Ti2CN in P4/mmm by LDA => volume 9.4 Å³ per atom
mohite (Cu2SnS3), biaxial ε∥ = +0.8%, (100) plane by PBE+D3 => volume 20.4 Å³ per atom [experimental value: unstrained Cu2SnS3 (Cc): volume 20.06 Å³/atom (293 K, diffraction)]